First-principles data

Within hybrid DFT (HSE06), P_S (site 1 of 3) in wurtz-stannite Ag2CdGeS4 (1 in every 16 substituted) (remark: doubtful) is found to have a computed widest gap near the Fermi level of 0.941 eV. In the lab, undoped Ag2CdGeS4 (orthorhombic) shows a band gap of 2.32 eV. Within hybrid DFT (HSE06), Zn substituting for B in AgBGeO4 [I-4] (1 in 4) is found to have a computed widest gap near the Fermi level of 2.701 eV, a computed gap between filled and empty levels of 0.000 eV, a net spin moment of the cell of 1 μB and a largest spin moment on one atom of 0.127 μB. Within hybrid DFT (HSE06), H_O (3-fold site) in orthorhombic LaInO3 [Pnma] (1 in every 24 substituted) is found to have a computed widest gap near the Fermi level of 4.380 eV and a computed gap between filled and empty levels of 0.000 eV. Within DFT (r2SCAN), neutral Va_O (site 1 of 2) in triclinic TlMo2O2Cl7 [P-1] (24-atom supercell) (remark: doubtful) is found to have a computed widest gap near the Fermi level of 0.793 eV. Within TPSSh, neutral Va_Ti in trigonal Li2TiN2 [P-3m1] (45-atom supercell) (remark: doubtful: the moment doesn't fit the electron count, so bands are partly filled on this k-mesh) is found to have a computed widest gap near the Fermi level of 1.054 eV, a computed gap between filled and empty levels of 0.000 eV, a net spin moment of the cell of 3 μB and a largest spin moment on one atom of 0.351 μB. Cu_Ti in TiO2-II [Pbcn] (dopant: Cu, 6.25%) was studied in DFT (PBEsol), where its computed widest gap near the Fermi level equals 2.088 eV and its computed gap between filled and empty levels equals 0.182 eV. In the lab, TiO2 (Pbcn) shows an optical gap of 3.18 eV (nanostructure, roughly, taken as an indirect gap, at an unstated temperature, by EELS and diffuse reflectance, on a nanocrystalline powder). Within hybrid DFT (HSE06), Ga_Al (site 3 of 3) in monoclinic ordered In0.25Al0.75P [Cm] (1 in every 18 substituted) is found to have a computed widest gap near the Fermi level of 2.374 eV and a computed gap between filled and empty levels of 2.374 eV. Cu substituting for Mg in MgC2 [P42/mnm] (1 in 16) was studied in DFT-LDA (remark: doubtful), where its computed widest gap near the Fermi level equals 1.121 eV. Te substituting for S (site 3 of 5) in ZrSn3S5Se3 [P3m1] (1 in 15) was studied in HLE17, where its computed widest gap near the Fermi level equals 0.939 eV and its computed gap between filled and empty levels equals 0.939 eV. antifluorite Mg2Ge was studied in TASK, where its computed widest gap near the Fermi level equals 0.800 eV and its computed gap between filled and empty levels equals 0.800 eV. When it is measured, the band gap is 0.57 eV (CaF2 type, indirect, optical). Within HISS, In_Cd (next to 3 S and 1 Te) in trigonal Cd2Zn4S3Te3 [P3m1] (1 in every 8 substituted) is found to have a computed widest gap near the Fermi level of 0.661 eV and a computed gap between filled and empty levels of 0.000 eV. triclinic ordered GaP0.2As0.4Sb0.4 [P1] was studied in hybrid DFT (HSE06), where its computed widest gap near the Fermi level equals 0.942 eV and its computed gap between filled and empty levels equals 0.942 eV. Within r2SCAN+D4, neutral Va_Zn (next to 2 S and 2 Te) in orthorhombic ordered Cd0.6Zn0.4S0.8Te0.2 [Imm2] (30-atom supercell) is found to have a computed widest gap near the Fermi level of 0.702 eV and a computed gap between filled and empty levels of 0.702 eV. Within hybrid DFT (HSE06), rhombohedral Na2TiTeO6 [R-3] is found to have a computed widest gap near the Fermi level of 3.599 eV and a computed gap between filled and empty levels of 3.599 eV. Within hybrid DFT (HSE06), Se_Sb in orthorhombic K2AgSb [Cmcm] (dopant: Se, 25%) is found to have a computed widest gap near the Fermi level of 1.372 eV and a computed gap between filled and empty levels of 0.000 eV. Neutral Va_As (site 2 of 6) in rhombohedral GaAl6PAs6 [R3m] (42-atom supercell) was studied in hybrid DFT (HSE06) (remark: doubtful), where its computed widest gap near the Fermi level equals 0.922 eV and its net spin moment of the cell equals 1 μB. S_O in cubic Cs3TeO4F [P-43m] (1 in every 16 substituted) was studied in GW (G₀W₀@r2SCAN), where its computed widest gap near the Fermi level equals 6.175 eV and its computed gap between filled and empty levels equals 6.175 eV. Ag_W in hexagonal WO3 [P6/mmm] (dopant: Ag, 11.1%) was studied in SCAN+rVV10, where its computed widest gap near the Fermi level equals 0.256 eV and its computed gap between filled and empty levels equals 0.000 eV. In experiments on WO3 (hexagonal, P6/mmm), the optical gap is 3.17 eV (nanostructure, hydrothermal nanosheet film grown with 20% ethanol, UV-Vis Tauc plot). Within BLYP, Fe substituting for Zn in wurtzite ZnTe [P63mc] (5.56% Fe) is found to have a computed widest gap near the Fermi level of 0.532 eV and a computed gap between filled and empty levels of 0.000 eV. As measured, ZnTe (P63mc) has a band gap of 2.3 eV (nanostructure, micro-photoluminescence of single nanowires at room temperature). Within DFT (r2SCAN), a neutral Cr interstitial in CrVP2O8F2 [P-1] (28-atom cell) is found to have a computed widest gap near the Fermi level of 0.502 eV and a computed gap between filled and empty levels of 0.162 eV. Within DFT-LDA, neutral Al_i in monoclinic ordered In0.125Al0.875P0.5As0.5 [Pm] (32-atom supercell) is found to have a computed widest gap near the Fermi level of 0.286 eV and a computed gap between filled and empty levels of 0.000 eV. Neutral S_Te (site 5 of 7) in monoclinic ordered WS0.25Te1.75 [Pm] (24-atom supercell) was studied in evGW0@r2SCAN, where its computed widest gap near the Fermi level equals 1.031 eV and its computed gap between filled and empty levels equals 1.031 eV. Within hybrid DFT (HSE06), Cl_F (site 5 of 5) in monoclinic AgSeF5 [Cc] (dopant: Cl, 5%) is found to have a computed widest gap near the Fermi level of 4.412 eV and a computed gap between filled and empty levels of 4.412 eV. Within hybrid DFT (HSE06), I substituting for Te in Cd4Se3Te [Pc] (1 in 4) is found to have a computed widest gap near the Fermi level of 1.290 eV and a computed gap between filled and empty levels of 0.000 eV.